DFT results

Within DFT (r2SCAN), a (100)-oriented film of YHfSb (around 8 Å in thickness, indices relative to the ordered structure's axes) is found to have a theoretical energy band gap of 0.00 eV. A (001)-oriented film of SrNi2In2 (≈10-Å-thick layer with the outermost In substituted by Tl, indices in the ordered crystal's lattice basis) was studied in HISS+SOC, where its theoretical energy band gap equals 0.00 eV. Within HSE06+D3, a nanosheet of Pt2S3Se (P21/m) (1 monolayer) is found to have a theoretical energy band gap of 2.35 eV. Within DFT-PBEsol, La2NiS (Cmcm) is found to have a theoretical energy band gap of 0.00 eV. V4W5 (001) (C2/m) (thickness t = 6.5 Å) was studied in HSE12s, where its theoretical energy band gap equals 0.00 eV. Ta3Cr (P4/mmm) was studied in HISS+SOC, where its theoretical energy band gap equals 0.00 eV. Within DFT (r2SCAN), Cs4Na4Tl4BiSb3 (R3m) is found to have a theoretical energy band gap of 0.63 eV. HfIrGe (100) (Pnma) (thickness t = 9.7 Å) was studied in HSEsol, where its theoretical energy band gap equals 0.00 eV. When bulk HfIrGe (Pnma) is measured, the band gap is 0 eV (a metal, no gap). K2BeO2 (010) (P21/c) (thickness t = 11.5 Å) was studied in HSEsol, where its theoretical energy band gap equals 3.17 eV. Within DFT (r2SCAN), La3YO6 (Cm) is found to have a theoretical energy band gap of 4.30 eV. Within HISS, RuFeP4 (P2/m) is found to have a theoretical energy band gap of 1.49 eV. Si6CGe5 (C2) was studied in rSCAN, where its theoretical energy band gap equals 0.40 eV.